{"formula": "thallium arsenic selenide (Tl3AsSe3)", "sg": "R3m, rhombohedral", "xc": "r2SCAN", "volume [Å³/atom]": 30, "measured": "volume 28.50 Å³/atom (diffraction)"}
{"formula": "Cu4Li2S3", "sg": "C2/m, monoclinic", "xc": "r2SCAN", "K_0 [GPa]": 60}
{"formula": "SnMg7", "sg": "P-6m2, hexagonal", "xc": "r2SCAN", "total magnetic moment per atom [μ_B/atom]": 0.0}
{"formula": "Ga2Co15Ce2", "sg": "R-3m, rhombohedral", "xc": "r2SCAN", "calculated band gap [eV]": 0.0}
{"formula": "L12 Cu3Pd", "sg": "Pm-3m, cubic", "case": "(111) surface plane", "xc": "r2SCAN", "F adsorption energy (r2SCAN) [eV]": -0.429}
{"formula": "La2Cu2Ge3", "sg": "Cmcm", "xc": "r2SCAN", "ρ [g/cm³]": 7.22, "signed distance to the hull of all other phases (positive above) [meV atom⁻¹]": 59, "atomization energy per atom [eV/atom]": 4.58, "total density of states (TDOS) at E_F [per eV per atom]": 0.20}
{"formula": "InCd2AgSe2S2", "sg": "Cm, monoclinic", "xc": "G0W0@r2SCAN (with r2SCAN's spin-orbit coupling added)", "calculated E_g^dir (G0W0+SOC) [eV]": 1.10, "calculated energy of the minimum direct gap above E_g in G₀W₀ with SO coupling [eV]": 0.00}
{"formula": "Nb12MnBi3O36", "sg": "P1, triclinic", "xc": "HSEsol", "remark": "the magnetic order is undecided", "total magnetic moment per atom [μ_B/atom]": 0.1}